Computed values

Formula & Space group & System & Method & Remark & Result & experimental value \\
\hline
hydrogen-free a-SiOC containing 9 at.% carbon (Si42C10O64 cell) & - & one Ne atom, saddle point at the diffusion bottleneck in one simulation cell, ring of 10 Si + 1 C + 9 O, center 2.34 Å from the nearest unperturbed host atom, closest contact d(Ne–O) = 2.43 Å & r2SCAN+rVV10 & the glass is a bond-switching model & maximum guest harmonic frequency in the frozen-host approximation 260 cm⁻¹; 2nd highest harmonic frequency of the guest (host atoms fixed) 100 cm⁻¹ & - \\
gas-phase ion-pair formation e⁻ + Zn(tBu) → Zn⁺ + tBu⁻ + e⁻ & - & - & B2GP-PLYP-D3(BJ)//ωB97X-D3(BJ) & not checked against measurements & minimum energy thermochemically required for the reaction at 0 K 9.70 eV & - \\
one layer of pseudomorphic Pt on Ru(0001) & - & - & r2SCAN+rVV10 & the added element's arrangement is assumed & first moment of the d-projected DOS of top-layer Pt, relative to the Fermi level -2.79 eV & - \\
gas-phase abstraction reaction of O atoms with SiH2Cl2 to give SiHCl2 and OH & - & - & transition-state theory with Eckart tunneling on r2SCAN-D4//ωB97X-D3(BJ) & - & common logarithm of the high-pressure limiting rate coefficient in cm³ molecule⁻¹ s⁻¹ at 100 °C -9.2; common logarithm of the high-pressure limiting rate coefficient in cm³ molecule⁻¹ s⁻¹ at 200 °C -9.3; common logarithm of the high-pressure limiting rate coefficient in cm³ molecule⁻¹ s⁻¹ at 300 °C -9.4; common logarithm of the high-pressure limiting rate coefficient in cm³ molecule⁻¹ s⁻¹ at 400 °C -9.5 & - \\
a single Ir adatom on W(110) under 3% of biaxial compression & - & - & DFT-PBEsol & the same calculation in r2SCAN+rVV10 missed its lab check on metal adatoms & adsorption energy relative to the free atom (negative = bound) -8.390 eV & - \\
germanium (Ge) & - & Sb–H complex (Sb_Ge–H_i), C_3v configuration in the 0 charge state, lattice constants fixed at measured values & DFT (r2SCAN) & the cell may be too small & d(H–Ge) at the defect (64-atom host supercell, 1 k-point) 1.595 Å; total magnetic moment (spin contribution) 0 μ_B & - \\
titanium monosilicide (TiSi) & No. 62 & Ti-rich by 0.2 at.% & RPBE + transition-state theory with r2SCAN vibrations & the same calculation in r2SCAN missed its lab check on diffusion in compounds; leaves out a mechanism that could be faster; a lower path may exist & activation energy for net-transport (not tracer) diffusion of Si along the a axis at 300 °C 2.74 eV; log₁₀ of the a-axis Si diffusivity for net mass transport (not the tracer diffusivity) in cm²/s at 100 °C -40.0; log₁₀ of the a-axis Si diffusivity for net mass transport (not the tracer diffusivity) in cm²/s at 300 °C -27.0; log₁₀ of the a-axis Si diffusivity for net mass transport (not the tracer diffusivity) in cm²/s at 400 °C -23.4 & - \\
sinoite (disilicon dinitride oxide) & - & As dopant on a Si site & G0W0@r2SCAN + r2SCAN relaxation energies & the host's gap may be too narrow; not converged with the cell's size; not checked against measurements & transition level (+/−) above E_v 4.23 eV & - \\
bare Ir(111) & - & surface Ir atom (bonded to H and 9 Ir, and to C of the adsorbate; 0.2 Å above the adsorbate-free surface's top heavy atom) beside the adsorbed product of the step Me* → CH2* + H* (earlier: Me is adsorbed alone), coverage 0.98 per nm² & PBEsol ΔSCF on r2SCAN+rVV10 geometries & the product may have lower forms & Ir 4f7/2 binding energy (referenced to the Fermi level, calibrated to one measured line) 60.60 eV; Ir 4f7/2 core-level shift with respect to the substrate line -0.21 eV & - \\
indium mononitride (InN) & No. 186 & (0001) intrinsic stacking fault with ...ABABCBCB... stacking, repeat distance 49 Å & DFT (r2SCAN) & not checked against measurements & calculated bandgap narrowing 0.025 eV; valence band edge shift with respect to the perfect crystal 0.014 eV; ΔE_c relative to the perfect crystal (positive = higher in energy) -0.011 eV & - \\
gas-phase dissociative ionization e⁻ + InHMeCl → InHMe⁺ + Cl + 2 e⁻ & - & - & B2GP-PLYP-D3(BJ)//ωB97X-D3(BJ) & not checked against measurements & minimum energy thermochemically required for the reaction at 0 K 10.42 eV & - \\
dissociation of adsorbed CH2CC into adsorbed CHCC and H on Rh(211) & - & - & rev-vdW-DF2 & - & length of the breaking C-H bond in the transition state 1.55 Å; TS imaginary mode frequency with a frozen slab (absolute value) 794 cm⁻¹; Q_ads^TS (Bader, net) -0.53 e; zero-point vibrational energy correction to the forward reaction barrier -0.17 eV & - \\
clean Cu(111) & - & band of the Cu-S stretch of S bonded to C and two Cu (mixed with the skeletal bend at S bonded to C and two Cu; skeletal bend at CH2 bonded to C and S; one mode per cell) at the reacting site after the step EtSH → SEt* + H* (EtSH dissociates at a bond to H), in-plane cell area of 0.9 nm² & r2SCAN+rVV10 & not checked against measurements; the product may have lower forms & per-cell infrared absorption intensity for light polarized normal to the surface 2.5 km/mol & - \\
LaAu & No. 62 & b < c < a & DFT (r2SCAN) & - & lattice parameter a 7.633 Å; b 4.872 Å; lattice parameter c 5.939 Å & a = 7.605 Å (single crystal, 295 K, single-crystal X-ray diffraction, on the paper's own axes) \\
I adatom on free-standing monolayer h-BN & - & - & rev-vdW-DF2 & not checked against measurements & E_f(q = 0), referenced to bulk I 1.10 eV & - \\
near-interface Ga dangling bond backed by three N, Si3N4 on the polar faces of GaN & - & 0.6 Å deep in GaN, interface 1, Ga-face (0001) GaN/Si3N4 & hybrid DFT (HSE06) & one site in one model & net magnetic moment (spin only) in charge state 0 1 μ_B; minimum bond length at the Ga atom (Ga–N bond), charge state 0 1.98 Å; intrinsic atomic orbital charge, Ga atom, q = 0 0.54 e; peak single-atom spin from Hirshfeld population analysis, on Ga, in the 0 charge state 0.47 μ_B & - \\
aqueous conversion of [VO2(C2H4O2)(H2O)3]⁺ (distorted octahedral, singlet, ligand bound by 1 carboxyl O, protonated at carboxyl O) to [VO(C2H3O2)(OH)(H2O)2]⁺ (octahedral, singlet, ligand bound by 2 carboxyl O) & - & balanced by liquid water; ligand, in any protonation state: acetate & PBE0-D3(BJ)/SMD//B3LYP-D4 with no outer waters & not checked against measurements & standard-state Gibbs free energy change (25 °C) 8.7 kJ/mol & - \\
gallium mononitride (GaN) & - & P dopant on a Ga site & r2SCAN with HSE06 band edges + a hydrogenic model with r2SCAN's band mass & the host's gap may be too narrow & double donor level (2+/+) above E_v 3.10 eV; double donor level (2+/+) below E_c 0.11 eV; donor level (+/0) above E_v 3.19 eV; donor ionization energy (+/0) 0.03 eV & - \\
gaseous Ru(CO) & - & name: carbonylruthenium & binary-encounter-Bethe (BEB) theory on Hartree-Fock orbitals with an ωB97M-V threshold & not checked against measurements; Hartree-Fock's electronic state may differ from DFT's & Maxwellian EII rate coefficient at kT_e = 2 eV 6.6e-16 m³/s; Maxwellian EII rate coefficient at kT_e = 3 eV 3.8e-15 m³/s; Maxwellian EII rate coefficient at kT_e = 5 eV 1.8e-14 m³/s; Maxwellian EII rate coefficient at kT_e = 10 eV 7.6e-14 m³/s & - \\
AlAs(110) surface without adsorbates & - & reaction In (adatom) + Al (top layer) → In (top layer) + Al (adatom) (an adatom's exchange into the top layer), A = 1.36 nm² per surface cell & r2SCAN+rVV10 & not checked against measurements & reaction energy (negative = exothermic) 1.10 eV; best-site reaction energy to the product, among the sites sampled 1.00 eV & - \\
beta-trisilicon tetranitride & - & Ag dopant on a Si site, net magnetization 2 μB (q = -1), 1 μB (q = -2) & DD-r2SCAN & - & double acceptor level (−/2−) above E_v 2.39 eV; double acceptor level (−/2−) below E_c 4.56 eV & - \\
first intermediate in the aqueous cleavage of the Si-N bond of Si(NH2)(OH)2-NH2 (a cluster model of silicon nitride) by F⁻ & - & 3 further explicit waters, etchant at 1 mol/L, associative path; at this point: adduct & ωB97M-V/SMD//B3LYP-D4 & - & bond order (Wiberg) of the Si–N linkage to the departing fragment 0.72; IAO net charge q(Si) of the central atom 1.83 e; leaving N atom charge (IAO) -1.01 e; Wiberg bond order (WBO) of the new silicon–fluorine bond 0.44 & - \\
SiH4 adsorbed on bare α-Al2O3(1-102) & - & coverage 0.82 per nm², intact & r2SCAN+rVV10 & - & net atoms-in-molecules (Bader) charge on the adsorbate 0.03 e; E_vac(after adsorption) − E_vac(before adsorption) 0.19 eV & - \\
non-crystalline SiO2 carrying 4.1 OH per nm² of surface & - & intact adsorbed tBuCOOH, coverage 0.69 × 10¹⁴ cm⁻² & r2SCAN on r2SCAN+rVV10 geometries & one small patch, and a learned potential made the glass; the surface is metastable, as it has a lower form & ΔVL on adsorption with respect to the adsorbate-free substrate 0.09 eV & - \\